Computed values

TaRhAu (space group I4mm); vdW-DF-cx; D(E) averaged from about 0.2 eV below to about 0.2 eV above E$_F$: 0.580 states/eV per atom; Fermi velocity averaged over the Fermi surface: 3.657 10⁵ m/s
C$_{20}$H$_{12}$N$_4$NiS$_8$ (space group P$\bar{1}$), pressure: 3 GPa; LDA; magnetic moment: 0.00 μB per atom
Cr3Ir (space group Pm-3n), +3% biaxial strain in the (001) plane; PET-OMat-S (machine-learned potential); atomic volume: 13.1 Å^3/atom; vs expt.: unstrained Cr3Ir (Pm-3n): volume = 12.71 Å³/atom (diffraction)
AgGa$_5$ (space group I4/mcm); HSE06; atomic volume: 18.7 Å^3/atom
MgCdHgTe$_3$ (space group C222$_1$); HSE06 (remark: doubtful: differences from other cells or methods may come from unequal k-meshes, smearings or other settings); calculated E$_g$: 1.43 eV
CsIO$_3$ (space group R3m); PET-OMat-S (machine-learned potential); lowest zone-centre optic mode frequency (negative when imaginary): 65.87 cm^-1
C$_4$H$_5$BrClN$_3$ (space group P$\bar{1}$); rev-vdW-DF2; formation enthalpy: -0.19 eV/atom
Pb$_6$S$_2$SeTe$_3$ (space group C2/m), under biaxial strain of +1.5% in the (001) plane; r²SCAN; first-shell Pb bond distance (max.): 3.274 Å; perpendicular strain ε$_⊥$ along the (001) normal: -1.581 %
Ag$_8$Pb (space group I4/mmm); PBEsol; atomic volume: 17.7 Å^3/atom
Fe3Pd2Ni (space group C2/m), at 9 GPa; vdW-DF-C09; D(E) averaged from about 0.2 eV below to about 0.2 eV above E$_F$: 0.671 states/eV per atom; spin polarisation near the Fermi level: -59.09 %; largest local spin magnetic moment μ$_{spin}$: 2.705 Bohr magnetons
CdSn$_3$S$_3$Te (space group R3m); LDA; calculated minimum direct band gap: 1.199 eV
Ir$_7$Ni$_3$ (space group C2/m), under biaxial strain of +1.5% in the (001) plane; BEEF-vdW (remark: doubtful); magnetic moment: 0.24 μB per atom